First-principles data

crystal; symmetry; case; experimental value; theory; remark; result
NaCl-type BaSe; -; at a pressure of 1 GPa; BaSe (Fm-3m) at ambient pressure: volume 35.94 Å³/atom (diffraction); PW91; -; volume 35.7 Å³/atom
BeTe; F-43m, cubic; -; BeTe (F-43m): highest zone-centre phonon 461 cm⁻¹ (film, Raman scattering); DFT (PBEsol); without LO-TO splitting; highest zone-center phonon frequency 471 cm-1
3C-CSi; F-43m, cubic; under biaxial strain of -3.6% in the (001) plane; unstrained CSi (3C, F-43m): band gap 2.36 eV (approximate); HSE06@PBE; -; theoretical band gap 1.90 eV
AlGaN₃Sc; P3m1, trigonal; -; -; DFT (PBEsol); -; mean electron effective mass 0.46 m_e
Na2In2SeS3; Cm; -; -; DFT (PBEsol); -; "mean distance from S to its 6 nearest neighbours 2.771 Å; mean distance from Se to its 6 nearest neighbours 2.838 Å"
B3 OZn; -; under biaxial strain of -0.75% in the (001) plane; -; DFT (PBE); -; "energy relative to the unstrained cell 0.472 meV/atom; mean in-plane stress, positive in tension -0.872 GPa"
NaNbS₂; P6₃/mmc, hexagonal; -; -; DFT (PBEsol); -; mean electron effective mass 0.54 m_e
C₂MoSi; P-4m2, tetragonal; -; -; r2SCAN+SOC; doubtful: it includes the strain energy of another functional's geometry; formation energy 0.20 eV/atom
Cd₂Te₃Zn; I-4m2, tetragonal; -; -; DFT (PBE); -; theoretical smallest direct gap 0.667 eV
AlBaHSi; P3m1, trigonal; -; -; DFT (PBEsol); -; bulk modulus 54 GPa
B1 SbSc; -; -; -; r2SCAN meta-GGA; -; phonon-limited resistivity at 300 K 16.8 μΩ cm
AuMg; Pm-3m, cubic; lattice fixed to that of MgPd; -; r2SCAN meta-GGA; -; "electron-phonon coupling constant λ 0.277; electrons' mean free path at 300 K 24.42 nm"